First-principles data

Formula, Space group, Case, Method, Remark, Result, measured
monoclinic ZrHfBrCl5, "Cm, No. 8", -, rVV10, -, density of states within about 0.4 eV of the Fermi level 0.304 states/eV per atom, -
Ta2MoCo, Fm-3m, "(110) surface, 8.9 Å film", MACE-MPA-0 (machine-learned potential), -, surface energy 2.49 J/m², -
tetragonal CoNiSi4, "P4/mmm, No. 123", "Vac_Si⁰, 24-atom cell, from the pure elements", DFT (LDA), doubtful: it includes the strain energy of another functional's geometry, formation energy 2.53 eV, -
monoclinic Nb2CN, "Pm, No. 6", "Ta_Nb (site 5 of 8), 1 in 16", PET-MAD-S 1.6 (machine-learned potential), "doubtful: the cells may differ in a second way, such as a distortion that only some of them made, so their differences needn't come from the stated change", substitution energy -0.15 eV, -
hexagonal iron(II) telluride, "P63/mmc, No. 194", -, DFT (PBEsol), -, formation energy -0.01 eV per atom, -
orthorhombic chromium sulfur bromide (CrSBr), "Pmmn, No. 59", "2D form, 1 layer", rev-vdW-DF2, -, electron affinity 5.50 eV, -
(0001) rhombohedral TaMo4 surface, "R-3m, No. 166", 18.2 Å film, DFT (PBEsol), -, work function 4.06 eV, -
PdHg, -, "(110) slab, about 11 Å thick, with In for the outermost Hg", DFT (LDA), -, mean distance to the nearest neighbour 2.787 Å; height between the outermost atoms 8.783 Å; distance from a replaced site to the nearest atom of the rest of the film 2.819 Å, -
Ti4H5, P-42m, "neutral Ti vacancy, 36-atom cell", DFT (PBE), -, mean outward shift of the defect site's first shell of neighbours -0.129 Å; largest shift of a host atom 0.236 Å, -
orthorhombic hafnium orthosilicate (HfSiO4), "Cmmm, No. 65", "(010)-oriented surface, 13.0 Å film", DFT (PBEsol), -, mean distance to the nearest neighbour 1.846 Å; distance between the film's outermost nuclei 12.32 Å; shortest distance between two atoms 1.739 Å, -
rhombohedral antimony triselenide, -, "2D form, 2 layers", DFT (LDA), -, ionization potential 5.30 eV, "Sb2Se3 (orthorhombic, Pbnm setting, Pnma): ionisation energy 5.13 eV ((100) face, XPS valence band edge and secondary electron cut-off)"
β-Ga2Se3, Cc, "neutral Se vacancy (site 2 of 3), 30-atom cell", HSE06@PBE, -, calculated widest gap near the Fermi level 2.006 eV; calculated gap between filled and empty levels 2.006 eV, "undoped Ga2Se3 (β, Cc): band gap 1.98 eV (300 K, indirect, optical absorption)"
monoclinic K2Ag2SiGeO6, "C2, No. 5", "Ni_Ag (site 2 of 2), 1 in 6", DFT (PBEsol), -, net spin moment of the cell 1 μB; largest spin moment on one atom 0.823 μB, -
trigonal Hf2TaNbN4, "P3m1, No. 156", "Vac_Nb⁰, 32-atom cell", RPBE, -, density of states within about 0.4 eV of the Fermi level 0.304 states/eV per atom, -
(001) β-cobalt surface, -, 8.7 Å film, DFT (r2SCAN), doubtful: it includes the strain energy of another functional's geometry, surface energy 2.48 J/m², "Co (Fm-3m): mean surface energy 2.282 J/m² (high temperature, near melting point)"
(10-11) rhombohedral SrAg4As2 surface, "R-3m, No. 166", 11.8 Å film, DFT (PBE), -, surface energy 0.86 J/m², -
monoclinic ZrSnS4, "P2/m, No. 10", "2D form, 2 layers", TPSS, -, ionization potential 6.63 eV, -
InGaSe2, R3m, "neutral In interstitial, under -1.6% of biaxial strain in the (0001) plane (on the ordered crystal's own axes), 28-atom cell, from the pure elements", rev-vdW-DF2, doubtful: it includes the strain energy of another functional's geometry, formation energy 2.38 eV, -
monoclinic Ge3Si7, "Cm, No. 8", "Ge_i⁰, 30-atom cell", DFT (LDA), -, largest shift of a host atom 0.197 Å, -
(10-10) epsilon-tantalum mononitride surface, "P-62m, No. 189", 16.6 Å film, DFT (PBE), -, work function 4.38 eV, "TaN (phase not stated): work function 4.3 eV (film, approximate, gate metal)"
RuB2, Pmmn, "P substituting for B, 1 in 16", DFT (PBE), doubtful: it includes the strain energy of another functional's geometry, substitution energy 1.54 eV, -
(110) zincblende cadmium(II) oxide surface, -, 7.3 Å film, DFT (PBE), -, surface energy 0.69 J/m², "CdO (Fm-3m): mean surface energy 0.5 J/m² (rough surface enthalpy from heat of dissolution of powder, heat of solution calorimetry)"
cubic CdHg3Te4, "P-43m, No. 215", -, Stillinger-Weber (force field), -, bulk modulus 42 GPa, -
(001) monoclinic zirconium dioxide surface, -, 8.0 Å film, hybrid DFT (HSE06), doubtful: a label or description may not fit the structure that was computed, electron affinity 2.69 eV, ZrO2 (phase not stated): electron affinity 2.4 eV